DFT results

According to GFN1-xTB (tight binding), Mo3SnS8 (P-6m2) (remark: doubtful: it relaxed to a cell whose proportions differ from the given one's by over 8%) has a calculated electronic band gap of 0.59 eV.
According to DFT (PBEsol), CaHgF4 (Cmmm) has a calculated electronic band gap of 2.61 eV.
At the DFT (PBE) level, PtCdC2 (P4/nmm) (pressurized to 10 GPa) shows a calculated electronic band gap of 0.00 eV.
According to DFT-LDA, SnGe7 (Cm) has a calculated electronic band gap of 0.00 eV. When SnGe7 (alloy, Fd-3m) is measured, the band gap is 0.49 eV (film, 4 K, photoluminescence peak).